Calculated properties

DFT-HSE06 predicts that trigonal Mg3Cd2HgS6 in P3m1, trigonal has a calculated energy gap of 2.1 eV. DFT-r2SCAN gives cubic TiTaMoAl in F-43m, cubic a calculated energy gap of 0.0 eV. SCAN+rVV10 gives tetragonal KCdI2Br in P4/mmm, tetragonal a calculated energy gap of 0.4 eV. DFT-HSE06 gives orthorhombic WTi2Si6 in C222, orthorhombic (on the lattice of WMo2Si6) a calculated energy gap of 0.0 eV. DD-RSH-CAM gives SrClBr in R-3m (on the lattice of BaClBr) a calculated energy gap of 7.3 eV. HISS gives orthorhombic PbSO in P21212, orthorhombic a calculated energy gap of 0.0 eV. vdW-DF2 predicts that orthorhombic Hf4N4At3Br in Fmm2, orthorhombic has a calculated energy gap of 1.3 eV. DFT-PBEsol predicts that cubic rhenium trioxide has a calculated energy gap of 0.0 eV. In the lab, ReO3 (Pm-3m) shows a band gap of 0 eV (a metal, no gap). DFT-PBEsol gives monoclinic Ga3Al2As3P2 in Cm, monoclinic (+0.75% shear strain between [001] and [010]) a calculated energy gap of 1.3 eV. DFT-HSE06 gives AuSn in Pm-3m a calculated energy gap of 0.0 eV. When AuSn (B8_1, P63/mmc) is measured, the band gap is 0 eV (a metal, no gap). DFT-r2SCAN predicts that titanite-type CaGe2O5 in C2/c, monoclinic (-3% uniaxial strain along [010]) has a calculated energy gap of 3.6 eV. DFT-HSE06 predicts that hexagonal Y3NiAl3Ge2 in P-62m, hexagonal has a calculated energy gap of 0.0 eV. DFT-HSE06 predicts that LiTaF6 in Fm-3m has a calculated energy gap of 8.6 eV. DFT-HSE06 predicts that orthorhombic Al4NP2As in Pmm2, orthorhombic (-1% uniaxial strain along [001]) has a calculated energy gap of 1.6 eV. DFT-HSE06 gives K2NaPO4 in I-4 (on the lattice of K2NaSbO4) a calculated energy gap of 5.0 eV. DFT-PBEsol gives tetragonal Sr2ZrTiN4 in P4mm, tetragonal a calculated energy gap of 0.8 eV.